First-principles data

[r2SCAN+U+rVV10] Na₂CuV₂F₁₄ in No. 14 (remark: the magnetic order is undecided): largest atomic moment = 0.75 μB, magnetisation = 0.04 T, lead of parallel spins over the best other order = 0.0 meV per magnetic atom
[r2SCAN+rVV10] CrO(SO₄) in No. 15 (remark: the magnetic order is undecided): largest atomic moment = 1.71 μB, magnetisation = 0.30 T, size of the spin polarisation at Fermi level = 100 %, lead of parallel spins over the best other order = 1 meV per magnetic atom
[r2SCAN+rVV10] VOCl in No. 59: largest atomic moment = 1.48 μB, magnetisation = 0.00 T, lead of parallel spins over the best other order = -19 meV per magnetic atom; vs observed: ordered moment = 1.3 μB (for V, 2 K, neutron powder diffraction)
[r2SCAN] U₂Ru₃Pt₃ in No. 166: largest atomic moment = 1.03 μB, magnetisation = 0.08 T, size of the spin polarisation at Fermi level = 50 %, lead of parallel spins over the best other order = 11.4 meV per magnetic atom
[r2SCAN+rVV10] EuBiO₄ in No. 70 (remark: the magnetic order is undecided): largest atomic moment = 5.95 μB, magnetisation = 0.00 T, size of the spin polarisation at Fermi level = 0.0 %
[r2SCAN] NaCr4VS8 in Cm: largest atomic moment = 2.72 μB, magnetisation = 0.00 T, lead of parallel spins over the best other order = -17.2 meV per magnetic atom
[r2SCAN+rVV10] BaMnCu₃Ge₃ in No. 129: largest atomic moment = 4.00 μB, magnetisation = 0.00 T, size of the spin polarisation at Fermi level = 0.0 %, lead of parallel spins over the best other order = -48 meV per magnetic atom
[r2SCAN] Cu2MgO4 in Imma: largest atomic moment = 0.99 μB, magnetisation = 0.63 T, size of the spin polarisation at Fermi level = 2 %, lead of parallel spins over the best other order = 21 meV per magnetic atom